* Cd₅La (#191): r²SCAN volume 24.2 Å^3/atom
* Ti₄SiC₃ (#221): GGA-PBEsol volume 11.4 Å^3/atom
* BeZnS2 (P-4m2), +3% uniaxial strain along [001]: mBEEF volume 17.2 Å^3/atom
* Zn₄CdSe₄Te (#160): r2SCAN+SOC volume 25.0 Å^3/atom
* Al₂In₃N₂P₃ (#160), +2.4% uniaxial strain along [1-100]: PET-OMAD-S (machine-learned potential) volume 19.3 Å^3/atom
* Li2InGaO4 (I-4): r²SCAN volume 11.8 Å^3/atom
* SrRh2P2 (P3221): r2SCAN+rVV10 volume 18.3 Å^3/atom
* AlHg₂AgSe₄ (#121): vdW-DF3-opt2 volume 26.9 Å^3/atom
* GeSc2STe3 (R3m): rVV10 volume 27.1 Å^3/atom
* TiS (P63/mmc): HSE volume 14.4 Å^3/atom [expt.: volume = 15.18 Å³/atom (diffraction)]
* MgAs₂O₆ (#162): rev-vdW-DF2 volume 10.2 Å^3/atom
* AlSc₄CuTe₈ (#111): r²SCAN volume 35.5 Å^3/atom
* LaAuSeTe (R-3m): mBEEF volume 31.6 Å^3/atom
* ZrHf₂CN (#160): GGA-PBEsol volume 14.3 Å^3/atom
* Sc7GaN8 (I4/mmm): r²SCAN volume 11.2 Å^3/atom
* Na3TeF (Pm-3m), +1.2% uniaxial strain along [111]: PET-OMAD-S (machine-learned potential) volume 20.6 Å^3/atom
* InAlSiS (#9): mBEEF volume 24.3 Å^3/atom
* InGa₂NAs₂ (#8): GGA-PBEsol volume 19.7 Å^3/atom
* ZrNiO₃ (#148): r²SCAN volume 11.4 Å^3/atom
* Zn₂Ni₃La (#65): r2SCAN+rVV10 volume 15.0 Å^3/atom
* NiZnSrSi₂N (#22): r²SCAN volume 15.5 Å^3/atom
* AgIn₄LaS₈ (#160): r²SCAN volume 24.4 Å^3/atom
* HfS₃ (#11), +4.5% uniaxial strain along [010]: PET-OMat-S+D3(BJ) (machine-learned potential) volume 20.2 Å^3/atom
* KAgCu2Br4 (I222): SCAN volume 27.9 Å^3/atom
* HfTaRh6 (P4/mmm): GGA-PBEsol volume 14.5 Å^3/atom
* ScYO₃ (#74): DFT-LDA volume 11.9 Å^3/atom
* Y₂LaSi₆ (#166): PET-OMat-S (machine-learned potential) volume 20.0 Å^3/atom
* Tl₂SiSe₃ (#2): MACE-MPA-0 (machine-learned potential) volume 32.5 Å^3/atom
* AlAgY (#189): LAK volume 22.2 Å^3/atom
* Tl₃NaBr₄ (#65), +1% uniaxial strain along [010]: MACE-MPA-0 (machine-learned potential) volume 36.5 Å^3/atom
* NiRh₅ (#123), at 4 GPa: MACE-MPA-0 (machine-learned potential) volume 13.5 Å^3/atom
* RuZr₂Ge (#11): SevenNet-0 (machine-learned potential) volume 19.0 Å^3/atom